DFT results

Compound  Space group  Case  Method  Remark  Result  experiment
triclinic IrNiTa10  P-1  -  HSE06  -  atomic volume 17.1 Å³ per atom  -
TaIn2  P4/mmm  -  r2SCAN+SOC  -  average DOS within approximately ±0.4 eV of the Fermi level 0.388 states/eV per atom  -
monoclinic V4Se4Br3Cl  Cm  -  r2SCAN+D3(BJ)  doubtful: the cell and its end members may not have kept one structure  mixing energy relative to VSeBr and VSeCl in the P21/m structure 1.853 meV/atom  -
sphalerite-type CdSe  -  -2.4% axial strain in the [111] direction  PET-OMat-S (machine-learned potential)  -  atomic volume 29.6 Å³ per atom  unstrained CdSe (P63mc): volume 28.05 Å³/atom (diffraction)
BaMg3Te4  P63/mmc  -  SevenNet-0 (machine-learned potential)  -  G_Hill 19.22 GPa; Hill-averaged Young's modulus 49.98 GPa; elastic stiffness c11 65.87 GPa; elastic stiffness c12 29.55 GPa; elastic stiffness c13 28.85 GPa; elastic stiffness c33 68.94 GPa  -
rhombohedral Sc2GeSnO6  R3  -  PBEsol  -  lowest ω_opt(Γ) (< 0 if imaginary) 98.75 cm-1; direction-averaged optical dielectric constant 5.637; isotropically averaged refractive index n(λ → ∞) 2.374; optical birefringence (extraordinary minus ordinary) -0.060  -
tetragonal Bi3SnIn2Au4Sb2  I-42m  -  r²SCAN  -  calculated band-gap energy 0.00 eV  -
hexagonal BiTeF  P6_3mc  (0001) plane strained biaxially by +2%  PET-MAD-S 1.6 (machine-learned potential)  -  atomic volume 28.5 Å³ per atom  -
RbTlTeSe4  Cm  -  LDA  -  E_f -0.39 eV atom⁻¹  -
orthorhombic ZnBeS2  Pmn2_1  -  SG4  without LO-TO splitting  maximum zone-center phonon frequency (no LO-TO splitting) 593 cm-1  -
GeSiO4  Cmmm  -  r²SCAN  -  unit-cell edge length a 6.047 Å; unit-cell parameter b 6.112 Å; c-axis lattice parameter 2.776 Å; ρ_calc 5.332 g/cm3; average nearest-neighbor distance ⟨dNN⟩ 1.804 Å; min. Ge–1NN distance 1.854 Å  -
cubic PbCo2Fe  Fm-3m  -  PET-OMat-S (machine-learned potential)  -  incompressibility 136 GPa  -
TiAs2S6  R3  +0.75% biaxial strain in the (0001) plane  r2SCAN+D3(BJ)  -  atomic volume 23.9 Å³ per atom  -
zircon-type CrCaO4  -  at p = 5 GPa  B3LYP  -  calculated band-gap energy 3.89 eV  -
Mg3BeS4  R-3m  -  WC  -  me* 0.38 m_e  -
Ta8AlGaGe2  P422  +2.4% biaxial strain in the (001) plane, other dimensions held  r²SCAN  -  average DOS within approximately ±0.4 eV of the Fermi level 0.570 states/eV per atom; strain energy per atom 27.95 meV/atom; average in-plane normal stress (+ tensile, − compressive) 10.57 GPa  -